Simulation summary

Formula & Space group & System & Functional & Remark & Result & observed \\
\hline
L12 Fe$_3$Pt & - & -2.4% (110) biaxial strain & r2SCAN+rVV10 & - & V/N 13 Å³/atom & unstrained Fe3Pt (Pm-3m): volume = 12.97 Å³/atom (diffraction) \\
B$_2$NP & P$\bar{4}$m2 & external pressure of 2 GPa & optB86b-vdW & without LO-TO splitting & highest optical phonon frequency at Γ 907 cm-1 & - \\
SSc$_2$Te$_2$ & R$\bar{3}$m & - & r2SCAN+D3(BJ) & without LO-TO splitting & highest optical phonon frequency at Γ 282 cm-1 & - \\
CaIO$_6$Tl & P312 & - & PBEsol+D3 & - & lowest optical-branch frequency at the BZ center (negative for an imaginary mode) 37.98 cm-1 & - \\
C$_3$HfTi$_2$ & P3m1 & - & WC & - & theoretical bandgap 0.3 eV & - \\
CuLaPb & P6$_3$mc & - & r2SCAN & - & lowest optical-branch frequency at the BZ center (negative for an imaginary mode) 68.61 cm-1 & - \\
bcc lithium & - & under uniaxial strain of +2.4% in the [001] direction, other dimensions fixed & r2SCAN & - & nearest-neighbor distance averaged over all atoms 3.036 Å; smallest first-neighbour distance of lithium 3.036 Å; largest Li–ligand distance in the first coordination shell 3.036 Å & - \\
In$_4$Pt$_3$ & Cmmm & - & r2SCAN & - & ρ(300 K) 15 μΩ-cm & - \\
Ca$_4$F$_4$SeTe & Cmmm & - & HSE06+BSE & - & binding energy of the lowest Q = 0 exciton 0.658 eV & - \\
Cu$_2$HgSe$_2$SiTe$_2$ & Fmm2 & - & PBEsol & - & formation enthalpy -0.2 eV atom⁻¹ & - \\
P$_2$PbZn & I$\bar{4}$2d & in the ZnSnP$_2$ lattice & r2SCAN & - & theoretical bandgap 0.3 eV & - \\
Pd2Ni & I4/mmm & +3% uniaxial strain along [001], other dimensions held & SevenNet-l3i5 (machine-learned potential) & doubtful: it relaxed to a cell whose proportions differ from the given one's by over 8%; without LO-TO splitting & highest optical phonon frequency at Γ 230 cm-1 & - \\
AlGaNP & P1 & +2.25% uniaxial strain along [100], other dimensions held & r2SCAN & - & lowest optical-branch frequency at the BZ center (negative for an imaginary mode) 107.9 cm-1 & - \\
Cd$_2$Pb$_2$S$_3$Se & C2 & - & PET-MAD-S 1.6 (machine-learned potential) & - & lowest optical-branch frequency at the BZ center (negative for an imaginary mode) 17.97 cm-1 & - \\
Fe$_2$Ge$_3$Mn & Cmmm & - & PBEsol & without LO-TO splitting & highest optical phonon frequency at Γ 336 cm-1 & - \\
Cu$_2$I$_4$Ni & I$\bar{4}$2m & - & WC & - & DOS within ~0.4 eV of E$_F$ 0.732 states/eV per atom; maximum site-projected spin moment 0.869 μB & - \\
CdMg$_3$S$_4$ & Cmmm & - & PBEsol & - & theoretical bandgap 1.5 eV & - \\
In$_2$N$_4$ScY & Pmm2 & ε_[001] = -2%, uniaxial & r2SCAN & - & total energy per atom referenced to zero strain 5.068 meV/atom; applied uniaxial stress (σ > 0 for tension) -6.191 GPa & - \\
Li$_2$O$_4$RhY & P2/m & - & PBEsol & - & Voigt–Reuss–Hill shear modulus 51.61 GPa; Hill-averaged Young's modulus 133.8 GPa; polycrystalline Poisson's ratio ν (Hill average) 0.296; longitudinal wave velocity of the polycrystalline aggregate 5.745 km s⁻¹; S-wave velocity of the polycrystalline material 3.091 km s⁻¹ & - \\
CdIn$_2$Li$_2$Se$_6$Zn & P1 & - & PBEsol & - & longitudinal wave velocity of the polycrystalline aggregate 3.491 km s⁻¹; S-wave velocity of the polycrystalline material 1.773 km s⁻¹; θ$_D$ from elastic constants 201.0 K & - \\
Br$_3$ClCs$_2$Pd & Amm2 & - & PBEsol & - & incompressibility 10 GPa & - \\
MgLiCuSnS4 & I-4 & +2% biaxial strain in the (001) plane & r2SCAN & - & V/N 22 Å³/atom & - \\
Mg2Ag6B & Fm-3m & - & r2SCAN & - & V/N 17 Å³/atom & - \\
Ca$_2$H$_4$Pt & I4/mmm & - & RPA@r2SCAN & - & formation enthalpy -0.6 eV atom⁻¹ & - \\